DFT results

HfPtCuSi2 (I-4m2, no. 119) by GGA-PBEsol -> min. optical phonon freq. at Γ (imag. as negative) 88.44 cm-1
1T-HfSe2 (P-3m1), +1.8% shear strain between [1-100] and [11-20] by HSE -> calculated E_gap 1.08 eV; vs lab value: unstrained HfSe2 (1T octahedral layered, P-3m1): band gap = 1.13 eV
Ba2IrZnO6 (Fm-3m, no. 225), +1% biaxial strain in the (001) plane by GGA-PBEsol (remark: not the ground state; without LO-TO splitting) -> highest phonon wavenumber at q = 0 (without LO–TO splitting) 724 cm-1
Bi3SbS3Te3 (Pm, no. 6), -0.8% uniaxial strain along [010] by r2SCAN+D3(BJ) (remark: without LO-TO splitting) -> highest phonon wavenumber at q = 0 (without LO–TO splitting) 236 cm-1
RbLi2BiBr3Cl3 (P1), +0.5% biaxial strain in the (100) plane by GGA-PBEsol (remark: without LO-TO splitting) -> highest phonon wavenumber at q = 0 (without LO–TO splitting) 280 cm-1
HfSnGe2O8 (Cmmm, no. 65) by r²SCAN -> compression modulus 236 GPa
Sr2HfSe4 (Pbam, no. 55) by GGA-PBEsol (remark: doubtful) -> direction-averaged optical dielectric constant 7.407, long-wavelength index of refraction (isotropic average) 2.722
ordered In0.2Al0.8N (R-3m, no. 166) by SCAN+rVV10 -> harmonic average of the effective mass of holes over crystal directions 0.827 m0
SeAt (P-1, no. 2) by BEEF-vdW (remark: without LO-TO splitting) -> highest phonon wavenumber at q = 0 (without LO–TO splitting) 238 cm-1
LaZrNi2Ge2 (P-3m1, no. 164) by MACE-MPA-0 (machine-learned potential) -> G_Hill 53.42 GPa, E_Hill 136.3 GPa, elastic tensor component C11 206.6 GPa, elastic tensor component C12 72.04 GPa, elastic tensor component C13 57.61 GPa, elastic tensor component C33 141.9 GPa
TiMo2TaSi4 (Pmm2, no. 25), +3% uniaxial strain along [010], other dimensions held by PET-OMAD-S (machine-learned potential) -> min. optical phonon freq. at Γ (imag. as negative) 103.8 cm-1
Ca2LaNi (P4mm) by HISS -> D(E) averaged from about 0.2 eV below to about 0.2 eV above EF 0.694 states/eV per atom, ⟨vF⟩ 3.528 10⁵ m/s